First-principles data

Calculations on Sb3InO4Se2 (space group Amm2) (at 8 GPa) with PBEsol yield a density of states N(E) averaged over approximately EF ± 0.2 eV of 0.078 states/eV per atom.
With PET-OMat-S (machine-learned potential), we obtain for Hf2O8SiW (space group Pm) a lowest zone-center optical phonon frequency (negative if imaginary) of -176.8 1/cm.
With PBEsol, we obtain for CdO4SnZn (space group Imma) (-0.8% biaxial strain in the (010) plane) a V/N of 13 Å^3/atom.
With PBEsol, we obtain for Ge7Si5Sn2 (space group Imm2) (Imm2 order with 29% unlike pairs) a G_Hill of 46.25 GPa, a Hill Young's modulus EH of 113.8 GPa, a VRH Poisson's ratio of 0.230, an empirically estimated Vickers hardness of 6.984 GPa, a polycrystalline longitudinal sound velocity of 5.381 km s⁻¹ and a polycrystalline shear wave velocity of 3.187 km s⁻¹.
With PBE+U, we obtain for AgNi3O12V4 (space group C2/m) a net spin moment of 0.1 Bohr magnetons per atom.
Experiment gives Ti (P63/mmc) a volume of 17.64 Å³/atom (diffraction). Calculations on ω-Ti with r²SCAN yield a V/N of 17 Å^3/atom.
Calculations on Mo2Se8TaW (space group P-6m2) (-0.8% biaxial strain in the (0001) plane) with LDA yield a density of states N(E) averaged over approximately EF ± 0.4 eV of 0.203 states/eV per atom.
With GW (G0W0@PBE), we obtain for Cu2GaInO4 (space group P-3m1) a calculated minimum direct band gap of 2.063 eV.
Calculations on ordered Ge2.5Si0.5N4 (space group I-4) with LDA yield a calculated energy band gap of 2.5 eV.
As measured, MgO3Ti (R-3) has a formation enthalpy of -1571.1 kJ/mol, or -3.2567 eV/atom (298 K). Calculations on geikielite (MgO3Ti) with PBE yield a heat of formation of -3.0 eV per atom.
With vdW-DF2, we obtain for ordered Bi2Se0.5Te2.5 (space group Cm) (at 4 GPa) a density of states N(E) averaged over approximately EF ± 0.2 eV of 0.110 states/eV per atom.
Calculations on AuPdSn8 (space group C222) (+0.75% biaxial strain in the (001) plane) with PBEsol (remark: doubtful) yield a density of states N(E) averaged over approximately EF ± 0.2 eV of 0.424 states/eV per atom and an E(ε) − E(0) of 0.954 meV/atom.
Calculations on Co5Fe8Ni3 (space group P2/m) (-1.6% biaxial strain in the (001) plane) with MACE-MPA-0 (machine-learned potential) (remark: doubtful: it relaxed to a cell whose proportions differ from the given one's by over 8%) yield a V/N of 12 Å^3/atom.
Experiment gives unstrained Co2Nb (Fd-3m) a volume of 12.95 Å³/atom (diffraction). Calculations on C15 Co2Nb (-1.5% biaxial strain in the (110) plane) with PBE yield a V/N of 12 Å^3/atom.
Calculations on CdBe3S2Se2 (space group P3m1) (at 8 GPa) with PBE yield a G_Hill of 39.30 GPa, a Hill Young's modulus EH of 104.2 GPa, a c11 of 153.2 GPa, a c12 of 67.55 GPa and a c13 of 59.72 GPa.
Calculations on BrNNb (space group Pmn21) (+1% uniaxial strain along [100]) with r2SCAN+D3(BJ) yield a lattice parameter a of 3.273 angstrom, a unit-cell edge length b of 7.941 angstrom, a c-axis length of 4.940 angstrom, a density of 4.832 g/cm³, a mean nearest-neighbour distance of 2.131 angstrom and a minimum distance from N to its nearest neighbors of 1.865 angstrom.
Calculations on Fe3NiPt2 (space group P4/mmm) with PBEsol (remark: not the ground state) yield a density of states N(E) averaged over approximately EF ± 0.2 eV of 1.017 states/eV per atom, a spin polarisation in the vicinity of the Fermi level of -68.39 % and a maximum atom-resolved spin moment of 2.955 μB.
Calculations on Bi2Cu4Na (space group R-3m) with PBEsol yield a density of states N(E) averaged over approximately EF ± 0.2 eV of 0.350 states/eV per atom.
With PBE, we obtain for ordered Hf0.75Zr0.25O2 (space group P-42m) (+1% biaxial strain in the (001) plane) a V/N of 11 Å^3/atom.
In experiments on Te2W (1T', 6-layer polytype), the band gap is 0.06 eV (quantum spin Hall monolayer on bilayer graphene/6H-SiC, scanning tunneling spectroscopy). With PBE0@PBE, we obtain for 2H-Te2W (+1.5% biaxial strain in the (0001) plane, other dimensions held) a calculated energy band gap of 1.8 eV.
Calculations on BaHf2O6Sr (space group P4/mmm) (+1.6% biaxial strain in the (110) plane) with PBE0@PBE yield a calculated energy band gap of 6.0 eV.
Calculations on Ge7C (space group P3m1) with GFN1-xTB (tight binding) (remark: without LO-TO splitting) yield a highest phonon wavenumber at q = 0 (without LO–TO splitting) of 525 1/cm.
With PBE, we obtain for PbGeTi2O6 (space group I4mm) (-3% biaxial strain in the (001) plane) a V/N of 14 Å^3/atom.
With PET-MAD-S 1.6 (machine-learned potential), we obtain for Hf4N5Nb (space group I4/mmm) a heat of formation of -1.8 eV per atom.
Calculations on Mo2N4NbZr (space group P2/m) (-0.75% biaxial strain in the (001) plane) with PBEsol yield a density of states N(E) averaged over approximately EF ± 0.2 eV of 0.312 states/eV per atom, an E(ε) − E(0) of 2.438 meV/atom and an average in-plane stress (σxx + σyy)/2 (tensile > 0) of -5.058 GPa.
Calculations on Co3Si8W (space group Cmmm) with r²SCAN yield a calculated energy band gap of 0.0 eV.
With PET-OMat-S (machine-learned potential), we obtain for Ni3Zn3GaAs (space group Amm2) a G_Hill of 29.70 GPa, a Hill Young's modulus EH of 81.99 GPa, a VRH Poisson's ratio of 0.381, a polycrystalline longitudinal sound velocity of 4.360 km s⁻¹, a polycrystalline shear wave velocity of 1.914 km s⁻¹ and a Debye temperature from elastic constants of 272.0 K.
With PBEsol, we obtain for Cu10HfSr (space group P6/mmm) (+0.75% biaxial strain in the (10-10) plane) (remark: doubtful) a lattice strain Δd/d0 of the (10-10) planes of -0.783 %.
Calculations on CNNaO (space group R3m) (+1.6% uniaxial strain along [0001]) with LDA yield an E(ε) − E(0) of 0.928 meV/atom and a uniaxial stress σ (positive in tension) of 1.498 GPa.
With r²SCAN, we obtain for C4ErTi (space group Pmmm) a density of states N(E) averaged over approximately EF ± 0.2 eV of 0.496 states/eV per atom, a spin polarisation in the vicinity of the Fermi level of -45.03 % and a maximum atom-resolved spin moment of 2.667 μB.
Calculations on GeSnC2 (space group P3m1) with MACE-MPA-0 (machine-learned potential) (remark: doubtful: it includes the strain energy of another functional's geometry) yield a heat of formation of 0.9 eV per atom.
In experiments on Sn (diamond cubic (alpha-Sn), Fd-3m), the highest zone-centre phonon is 198 cm⁻¹ (film, 300 K, Raman spectroscopy). With PBEsol, we obtain for gray tin (Sn) (-1.5% biaxial strain in the (001) plane) (remark: without LO-TO splitting) a highest phonon wavenumber at q = 0 (without LO–TO splitting) of 187 1/cm.